Simulation summary

Calculations on Mg3TeSe2 (Cc) with r²SCAN+rVV10 yield a calculated band gap of 2.9 eV. With hybrid DFT (HSE06), we obtain for ZrFeF6 (R-3) a calculated band gap of 3.9 eV. Calculations on ScAg8La7O16 (P-1) with r²SCANh yield a calculated band gap of 3.9 eV. Calculations on Ga2BaAs2 (P21/c) with HSE06 with spin-orbit coupling yield a calculated band gap of 1.7 eV. With hybrid DFT (HSE06), we obtain for scheelite-type MoSrO4 (I41/a) a calculated band gap of 5.2 eV. With r²SCANh, we obtain for Zn8Hg7PbS16 (P1) a calculated band gap of 1.4 eV. With hybrid DFT (HSE06), we obtain for ordered Mg0.2Zn0.8O (P3m1) a calculated band gap of 2.7 eV. As measured, Mg0.2Zn0.8O (alloy, wurtzite, P63mc) has an optical gap of 3.75 eV (film, 300 K, nominal composition, Mg fraction 0.1725 by EDX, Tauc plot of absorption). With hybrid DFT (HSE06), we obtain for Ba2La2MgTi3O12 (R-3m) a calculated band gap of 3.9 eV. With hybrid DFT (HSE06), we obtain for ordered Mg0.25Zn0.75Te (P-4m2) a calculated band gap of 2.5 eV. In the lab, Mg0.25Zn0.75Te (alloy, F-43m) shows a band gap of 2.4 eV (UV-vis-NIR transmittance). With hybrid DFT (HSE06), we obtain for MoEuO4 (I41/a) a calculated band gap of 1.6 eV. Calculations on SnGa16Mg7Te16Se16 (C2) with HSEsol yield a calculated band gap of 1.9 eV. Calculations on Mg2VO4 (I41/amd) with DFT (r2SCAN) yield a calculated band gap of 0.2 eV. With r²SCAN+rVV10, we obtain for SrMg2Pt (Cmcm) a calculated band gap of 0.0 eV. Calculations on AlZnAu2 (P4mm) with DFT (r2SCAN) yield a calculated band gap of 0.0 eV. With hybrid DFT (HSE06), we obtain for MgAg2SiTe4 (I-42m) a calculated band gap of 1.4 eV. Calculations on BaAl2O4 (P212121) with hybrid DFT (HSE06) yield a calculated band gap of 5.7 eV. In the lab, BaAl2O4 (P63) shows a band gap of 5.8 eV (approximate).